PET-MAD-S 1.6 (machine-learned potential) gives Al1 Ga3 O6 (space group Cm, No. 8) (+3% biaxial strain in the (001) plane) an average volume per atom of 10.6 Å³/atom.

revPBE+D3 gives zinc-blende CdS (space group F-43m) (+0.75% uniaxial strain along [111]) an E_strained − E_unstrained of 0.303 meV/atom and an axial stress under uniaxial loading (tensile positive) of 0.507 GPa.

DFT (PBEsol) gives Al2 As1 Sb1 (space group C222, No. 21) (-1.5% uniaxial strain along [100]) an E_strained − E_unstrained of 1.107 meV/atom and an axial stress under uniaxial loading (tensile positive) of -0.882 GPa.

RPBE gives Mo1 O12 W3 (space group I4mm, No. 107) a theoretical band-gap energy of 0.25 eV.

GFN1-xTB (tight binding) predicts that Ge4 Si7 Sn3 (space group Cm, No. 8) (+1.2% biaxial strain in the (010) plane) has an E_strained − E_unstrained of 2.922 meV/atom and a mean biaxial stress (tension positive) of 1.587 GPa.

r2SCAN meta-GGA predicts that TaNb3P4 (space group Pm) (+0.5% uniaxial strain along [001]) has a near-Fermi-level density of states (DOS, window half-width ≈ 0.2 eV) of 0.636 states/eV per atom.

PET-OMat-S (machine-learned potential) predicts that Fe (space group Fm-3m) has an average volume per atom of 10.3 Å³/atom. Experimentally, it has a volume of 11.58 Å³/atom (diffraction).

DFT (PBE) predicts that Al1 In1 Sb2 (space group P-4m2, No. 115) has a lowest zone-center optical phonon frequency (negative if imaginary) of 51.30 cm^-1.

HSE06@PBE gives Al2 B1 In3 P6 (space group Cm, No. 8) a theoretical band-gap energy of 1.27 eV.

DFT (PBE) gives hexagonal GeSb2Te4 (+1.8% shear strain between [11-20] and [1-100]) an E_strained − E_unstrained of 0.467 meV/atom and a shear stress σs of 0.263 GPa.

DFT (PBE) predicts that Bi2 Hf1 O6 Pb1 (space group R32, No. 155) (at 6 GPa) has a reciprocal of the direction-averaged inverse hole effective mass of 0.628 m_0.

AM05 gives C1 Mo1 N1 Zr1 (space group P4/mmm, No. 123) an average volume per atom of 11.0 Å³/atom.

PET-OMat-S (machine-learned potential) predicts that Ge1 Li2 O6 W1 (space group R-3, No. 148) (+1.2% biaxial strain in the (10-10) plane) has an average volume per atom of 10.1 Å³/atom.

SCAN gives Pd1 Si2 V1 (space group Pmc21, No. 26) a near-Fermi-level density of states (DOS, window half-width ≈ 0.2 eV) of 0.596 states/eV per atom.

PET-OMat-S (machine-learned potential) gives Cs4PdNiBi4 (space group C2/m) (remark: without LO-TO splitting) a highest Γ-point phonon frequency of 227 cm^-1.

PET-OMat-S (machine-learned potential) predicts that Mo3 N4 Ti1 (space group P-6m2, No. 187) has an arithmetic mean of the Voigt and Reuss shear moduli of 204.8 GPa, a polycrystalline Young's modulus (Hill) of 506.6 GPa, a c11 of 558.8 GPa, a c12 of 187.2 GPa, a c13 of 181.3 GPa and a c33 of 682.8 GPa.

DFT (PBEsol) predicts that Ca2 F2 O1 (space group Cmmm, No. 65) (at 3 GPa) (remark: doubtful) has a reciprocal of the direction-averaged inverse hole effective mass of 2.482 m_0.

r2SCAN meta-GGA predicts that Hf1 O6 Sr2 Ti1 (space group P4/mmm, No. 123) (at 3 GPa) has a lattice parameter a of 4.006 Å, a unit-cell edge length c of 7.949 Å, a mass density of 6.478 g/cm3, a mean nearest-neighbour distance of 2.127 Å, a smallest first-neighbour distance of hafnium of 2.003 Å and a d_max from Hf to its first coordination shell of 2.062 Å.

DFT (PBEsol) gives Co1 Cu1 Te4 (space group P21/c, No. 14) (+3% biaxial strain in the (001) plane) a near-Fermi-level density of states (DOS, window half-width ≈ 0.4 eV) of 0.441 states/eV per atom, an E_strained − E_unstrained of 18.27 meV/atom and a mean biaxial stress (tension positive) of 4.385 GPa.

DFT (PBEsol) predicts that Au1 Cu1 Sn8 (space group C222, No. 21) has a near-Fermi-level density of states (DOS, window half-width ≈ 0.2 eV) of 0.446 states/eV per atom.

DFT-LDA gives CdI2-type PtO2 a theoretical min. direct gap of 1.881 eV.

EAM (force field) predicts that CoAl5 (space group R-3c) has an arithmetic mean of the Voigt and Reuss shear moduli of 37.17 GPa, a polycrystalline Young's modulus (Hill) of 98.15 GPa, a c11 of 156.8 GPa, a c12 of 74.39 GPa, a c13 of 58.51 GPa and a c33 of 129.7 GPa.

AM05 predicts that Al1 Bi1 Pd4 Y4 (space group P4/m, No. 83) (-1.5% uniaxial strain along [100]) has a near-Fermi-level density of states (DOS, window half-width ≈ 0.2 eV) of 0.574 states/eV per atom.

DFT (PBEsol) predicts that Fe3NiO4 (space group Pmmm) (+1% biaxial strain in the (001) plane) (remark: doubtful) has a total magnetic moment per atom of 1.75 μ_B/atom.